With PET-OMat-S (machine-learned potential), we obtain for Zr<sub>3</sub>FeCu (No. 12) (remark: doubtful) a frequency of the lowest Γ-point optical mode (negative values denote imaginary frequencies) of 75.05 1/cm.
With PET-MAD-S 1.6 (machine-learned potential), we obtain for In substituting for Ge (site 4 of 12) in Ge3Si (R3m) (1 in 36) a substitution energy of 0.56 eV.
With HSE06, we obtain for Ca<sub>2</sub>BiAsO<sub>6</sub> (No. 36) a unit cell dimension a of 8.912 Å, a b of 12.09 Å and a lattice parameter c of 5.534 Å. As measured, it has a = 8.885, b = 11.972, c = 5.545 Å (diffraction, on the paper's own axes).
With r2SCAN, we obtain for the (010) face of ordered Hf<sub>0.5</sub>Zr<sub>0.5</sub>N (No. 59) (4.5 Å film) an electron work function of 2.72 eV.
With HSE06, we obtain for a neutral Zr vacancy defect (next to 3 N) in Zr<sub>4</sub>Sn<sub>2</sub>CN (No. 164) (32-atom cell) a DOS within ~0.4 eV of E<sub>F</sub> of 0.344 states/eV per atom.
With r2SCAN, we obtain for a neutral Ta vacancy defect in Ba<sub>3</sub>Ta<sub>2</sub>O<sub>7</sub> (No. 139) (24-atom cell) an average outward breathing displacement of the defect's nearest neighbours of 0.180 Å and a maximum host-atom displacement of 0.369 Å.
With GW (G₀W₀@PBEsol), we obtain for the (11-20) face of Li<sub>4</sub>BaAs<sub>2</sub> (No. 166) (11.1 Å film) a calculated minimum vertical band gap of 1.866 eV.
With HSE06, we obtain for the (010) face of AgZnInTe<sub>3</sub> (No. 8) (4.5 Å film) a calculated band-gap energy of 2.32 eV.
Calculations on ordered Hf<sub>0.125</sub>Zr<sub>0.875</sub>N (No. 187) with LDA (VWN) yield a DOS within ~0.4 eV of E<sub>F</sub> of 0.276 states/eV per atom.
Calculations on the (11-20) face of Ca<sub>3</sub>SeC<sub>3</sub> (No. 187) (6.1 Å film) with sX-LDA yield a calculated minimum vertical band gap of 0.319 eV.
Calculations on the (100) face of CaIn<sub>2</sub>Ga<sub>2</sub> (No. 139) (4.6 Å film) with HSE06 (remark: doubtful) yield a DOS within ~0.2 eV of E<sub>F</sub> of 0.400 states/eV per atom.
With HSE06, we obtain for the (101) face of ordered Mg<sub>0.8</sub>Zn<sub>0.2</sub>In (No. 123) (6.3 Å film) a calculated band-gap energy of 0.00 eV.
With BEEF-vdW, we obtain for the (100) face of FePtNi<sub>2</sub> (No. 139) (3.6 Å film) a DOS within ~0.2 eV of E<sub>F</sub> of 1.127 states/eV per atom, a spin polarization ratio near the Fermi energy of -60.73 % and a max. atomic spin moment m<sub>s</sub> of 3.089 Bohr magnetons.
Calculations on Ag-site Zn in BaAg<sub>2</sub>F<sub>8</sub> (No. 97) (1 in 6) with r2SCAN yield a total spin magnetic moment of the cell of 1 Bohr magnetons and a max. atomic spin moment m<sub>s</sub> of 0.292 Bohr magnetons.
Calculations on a neutral Ti vacancy defect in ScTi<sub>2</sub>Al<sub>4</sub> (No. 139) (28-atom cell) with r²SCAN+D3(BJ)-ATM yield a DOS within ~0.4 eV of E<sub>F</sub> of 0.797 states/eV per atom.
Calculations on Hf-site Y in Hf<sub>3</sub>Zn<sub>3</sub>N (No. 227) (1 in 12) with optB88-vdW (remark: doubtful: the average over energy may be far from the value at the Fermi level itself, and can even change the other way) yield a DOS within ~0.4 eV of E<sub>F</sub> of 0.585 states/eV per atom.
With HSE06, we obtain for a neutral F interstitial in Rb2OsF6 (P-3m1) (27-atom cell) a DOS within ~0.4 eV of E<sub>F</sub> of 0.022 states/eV per atom, a spin polarization ratio near the Fermi energy of -100 %, a total spin magnetic moment of the cell of 5 Bohr magnetons and a max. atomic spin moment m<sub>s</sub> of 1.210 Bohr magnetons.
Calculations on a neutral Ga vacancy defect (4-fold site) in SrRu<sub>2</sub>IrGa<sub>4</sub> (No. 166) (32-atom cell, from the pure elements) with optB88-vdW (remark: doubtful: it includes the strain energy of another functional's geometry) yield an E<sub>form</sub> of 2.05 eV.
With r²SCAN+rVV10, we obtain for La-site Sr in Rb<sub>2</sub>LaBiS<sub>4</sub> (No. 10) (1 in 4) a calculated widest DOS gap near the Fermi level E<sub>F</sub> of 2.250 eV and a calculated E<sub>LUMO</sub> − E<sub>HOMO</sub> of 0.000 eV.
Calculations on the (100) surface of WTiO4 (P21212) (11.6 Å film) with SOGGA yield a calculated band-gap energy of 0.00 eV.
Calculations on the (010) face of Cs<sub>2</sub>In<sub>2</sub>As<sub>2</sub>O (No. 12) (10.8 Å film) with HSE06 yield an electron affinity (EA) of 2.63 eV.
Calculations on Ba2SnTe3 (P-3m1) with MACE-MPA-0 (machine-learned potential) yield an E<sub>form</sub> of -1.26 eV per atom.
Calculations on GdY<sub>2</sub>Ag<sub>3</sub>In<sub>3</sub> (No. 38) with PBEsol yield a calculated band-gap energy of 0.00 eV.
With HSE06, we obtain for the (11-20) surface of CdInSbSe (R3m) (13.4 Å film) a calculated band-gap energy of 1.34 eV.